First-principles data

At the r²SCAN+rVV10 level, the (112) surface plane of NiRhAs (P4/nmm) (spin-unpolarized) shows an E_surf of 1.91 J/m².

According to r²SCAN, MgHf2N2 (R-3m) has a magnetic moment of 0.00 μ_B/atom.

At the r²SCAN level, BaPtAs (P213) shows a magnetic moment of 0.00 μ_B/atom.

According to r²SCAN, TlNbV2O8 (P21/m) has a modulus of rigidity (G) of 10 GPa and an E-modulus of 26 GPa.

At the r²SCAN level, TiPt2 (Immm) shows a volume of 15.2 Å³ per atom.

At the r²SCAN+rVV10 level, the (110) surface plane of ordered CuGa0.5Al0.5Te2 (I-4) shows an E_surf of 0.51 J/m².

At the r²SCAN level, ordered Hf0.5Zr0.5Ni (Pmc21) shows an rms Fermi velocity of 3.34 10⁵ m/s, a plasma frequency along the a axis of 2.83 eV, a plasma frequency ω_p along b of 3.54 eV and a c-axis plasma frequency of 3.18 eV.

At the HSE06 level, Ca3Hg3Sb4 (I-43d) shows a calculated direct band gap of 0.90 eV and a calculated band gap with SOC of 0.49 eV.

According to r²SCAN, dichromium carbide (Pnnm) has a B_0 of 127 GPa.

According to r²SCAN, Tb2Co2I (P63/mmc) has an E_form of -0.63 eV/atom.

According to r²SCAN, the (021) surface of Ta3Be2Si (Fddd) has a WF of 4.51 eV.

According to r²SCAN+rVV10, Zr3C2 (P-3m1) (spin-unpolarized) has a calculated band gap of 0.00 eV.

According to PBEsol, Zn8B12O25 (P-43m) has a volume of 9.1 Å³ per atom.

At the r²SCAN level, InB3P4 (I-42m) shows a volume of 14.6 Å³ per atom.

According to r²SCAN, the (01-15) surface of Zr3TaN4 (R-3m) has an E_surf of 1.71 J/m².

At the r²SCAN+rVV10 level, NaLi2As (Fm-3m) shows a B_0 of 38 GPa.

According to a hybrid's calculation of manganese's light (HSE06 ΔSCF on r²SCAN+U's structure, scaled to measurement), MgSn(BO3)2 (R-3) has a Mn²⁺ photoluminescence (PL) energy of 1.93 eV.

According to HSE06, Hg10GeTcTe4S8 (P1) has a calculated direct band gap of 0.69 eV.

According to PBEsol, La4Os12Ir3As49 (R-3) has a magnetic moment of 0.00 μ_B/atom.

At the r²SCAN level, Ta2Nb2C3As2 (P-3m1) shows a dominant facet family's share of the equilibrium crystal shape (ECS) area of 93 % and a particle elongation (Gibbs–Wulff construction) of 1.

According to r²SCAN, Sr2BN2Cl (Pnma) has an E_form of -1.71 eV/atom.

According to r²SCAN, Mn10AlSi9N20 (P1) has a largest site-resolved magnetic moment of 3.78 μB, a magnetization of 0.01 T, a Fermi-level spin polarization magnitude of 5 % and an energy change from FM to the most stable non-FM ordering of -328 meV per magnetic atom.

At the r²SCAN, against HSE06's band edges level, a hydrogen interstitial (H_i) in CuHgBeAlTe4 (I-4) shows a position of the defect's donor level below E_CBM of 1.06 eV, an acceptor level position above E_v of 0.77 eV, a depth ΔE of the deepest defect level from the closer of E_c and E_v of 0.77 eV and a formation energy of H_i⁺ at the VBM of 1.12 eV.

According to r²SCAN+rVV10, the (110) surface plane of FeTaSb7(BF4)7F36 (Pm) has an E_surf of 0.12 J/m².

According to r²SCAN+rVV10, ZnGaIO6 (P321) has a volume of 10.7 Å³ per atom.

At the PBEsol level, the (212) surface plane of ZrZn2Al (P4/mmm) shows a WF of 4.06 eV.

At the r²SCAN level, the (100) surface plane of ordered Sr0.75Ca0.25O2 (P4/mmm) (remark: perhaps lowered by a distortion) shows an E_surf of 0.61 J/m².

At the r²SCAN+U level, Li2FeO2 (P42/nmc) shows a B_0 of 96 GPa.

According to r²SCAN, a neutral nitrogen monovacancy (V_N) in Zr16Nb3N19 (R-3) has a net moment change per monovacancy (ΔM_vac) of 0.00 μB.

At the r²SCAN level, Mo2GeN (P63/mmc) shows an E_form of -0.05 eV/atom.

At the DD-r²SCANH level, Be2BPN4 (I-4) shows a calculated band gap of 6.05 eV.

According to r²SCAN, SnGe2Si7 (I-4m2) has a volume of 21.9 Å³ per atom.